As measured, unstrained Al2Ru (Fddd) has a band gap of 0.3 eV (polycrystal, 95% dense, Arrhenius fit of resistivity above 500 K). Calculations on Al2Ru [No. 70] (-1.5% uniaxial deformation along [010]) with HSE06 yield a theoretical bandgap of 0.58 eV.
With r2SCAN, we obtain for Mg2Pd3Zn [P4/mmm] a V/N of 15.1 Å³/atom.
With PBEsol, we obtain for RhTi3 [No. 221] a DOS within ~0.2 eV of EF of 1.789 states/eV per atom and a mean magnitude of the group velocity on the Fermi surface of 2.570 10⁵ m/s.
Calculations on Cs6OS2 [No. 164] with MACE-MPA-0 (machine-learned potential) yield a V/N of 37.1 Å³/atom.
With DD-PBE0, we obtain for InLuO3 [No. 74] a theoretical direct gap Eg,dir of 3.839 eV.
Calculations on BaMgAu2Al2 [P-3m1] with LDA yield a DOS within ~0.2 eV of EF of 0.456 states/eV per atom.
With mTASK, we obtain for ZnAgKS2 [No. 13] an electron band mass of 0.75 m0.
With GAM, we obtain for ZnSiN2 [I-42d] (remark: doubtful: it includes the strain energy of another functional's geometry) a formation energy of -0.48 eV atom⁻¹.
With HSE06, we obtain for ScZrBi [P4/nmm] an elastic stiffness coefficient c33 of 167.9 GPa, an elastic stiffness coefficient c44 of 30.95 GPa and a Poisson's ratio from the Hill-averaged bulk and shear moduli of 0.311.
Calculations on GaNa4Cl5 [No. 12] with PBEsol yield a bulk modulus of 26 GPa.
Calculations on ScPd2CuGa2 [P-3m1] with PBEsol yield a formation energy of -0.63 eV atom⁻¹.
Calculations on Hg3CdSeTe3 [No. 160] with optB88-vdW yield a theoretical bandgap of 0.00 eV.
Calculations on Al2In2N3As [No. 35] with r2SCAN+D4 yield a V/N of 15.3 Å³/atom.
With PET-OMAD-S (machine-learned potential), we obtain for HgIrCu2 [No. 123] (with the lattice vectors of Cu2IrZn) a minimum optical phonon frequency ω_min at the Γ point (imaginary modes negative) of 101.3 cm-1.
With HSE06, we obtain for La2Ag2SiAl [No. 156] (remark: doubtful: it includes the strain energy of another functional's geometry) a formation energy of -0.48 eV atom⁻¹.
Calculations on InZrHf2 [No. 123] with HSE06 yield a formation energy of -0.13 eV atom⁻¹.